Calculations on Er4Co3B16 (Pmm2) with r2SCAN meta-GGA yield a bulk modulus of 200 GPa.

Calculations on CaIn4Se7 (C2) with r2SCAN meta-GGA yield a bulk modulus of 24 GPa.

With r2SCAN meta-GGA, we obtain for trinickel phosphide (Ni3P) (Pnma) a bulk modulus of 216 GPa. Measurements on Ni3P (schreibersite, I-4) find a bulk modulus of 195 GPa (298 K, isothermal, third-order Birch-Murnaghan fit, powder and single-crystal data, synchrotron XRD compression).

Calculations on B6TeO12 (R-3) with r2SCAN meta-GGA yield a bulk modulus of 58 GPa.

With r2SCAN meta-GGA, we obtain for Dy2MgSi2 (P4/mbm) a bulk modulus of 83 GPa.

Calculations on Na3TaNb2O6 (P-6m2) with r2SCAN meta-GGA yield a bulk modulus of 165 GPa.

Calculations on rutile tellurium dioxide with r2SCAN meta-GGA yield a bulk modulus of 161 GPa. When TeO2 (tetragonal, P41212) is measured, the bulk modulus is 44.4 GPa.

Calculations on Sr9O7 (R-3m) with DFT (PBEsol) yield a bulk modulus of 58 GPa.

Calculations on SrBiO2I (Pnma) with r2SCAN+rVV10 yield a bulk modulus of 45 GPa.

Calculations on CuO (Pm-3m) with r2SCAN+U yield a bulk modulus of 183 GPa.

Calculations on CoNi2Ga2Ge (P212121) with r2SCAN meta-GGA yield a bulk modulus of 170 GPa.

With r2SCAN+D4, we obtain for niobium tetraiodide (NbI4) (Cmc21) a bulk modulus of 14 GPa.

With r2SCAN meta-GGA, we obtain for Ta3C2H (R3m) a bulk modulus of 281 GPa.

With r2SCAN+rVV10, we obtain for Cu9Sc5Se12 (P2) a bulk modulus of 73 GPa.

With DFT (PBEsol), we obtain for Sc2PS (R-3m) a bulk modulus of 105 GPa.

Calculations on Sr4TaO6 (I4/mcm) with r2SCAN meta-GGA yield a bulk modulus of 105 GPa.

With r2SCAN meta-GGA, we obtain for CuB4As3S2 (I-4m2) a bulk modulus of 130 GPa.

Calculations on CuAlO2 (Pna21) with r2SCAN meta-GGA yield a bulk modulus of 119 GPa. As measured, CuAlO2 (R-3m) has a bulk modulus of 200 GPa (high-pressure X-ray diffraction).

Calculations on osmium disilicide (OsSi2) (P4/mmm) with r2SCAN meta-GGA yield a bulk modulus of 206 GPa.

Calculations on CuCoSe2S2 (P21/c) with r2SCAN meta-GGA yield a bulk modulus of 91 GPa.

With DFT (PBEsol), we obtain for Ba4SrRh2Pd2Ge4H5F (Imm2) a bulk modulus of 54 GPa.

Calculations on Cr3Re2C4 (R3m) with DFT (PBEsol) yield a bulk modulus of 381 GPa.

Calculations on TiGeTe (P4/nmm) with r2SCAN+rVV10 yield a bulk modulus of 52 GPa.

Calculations on ZnCoS2 (R3m) with r2SCAN+rVV10 yield a bulk modulus of 79 GPa.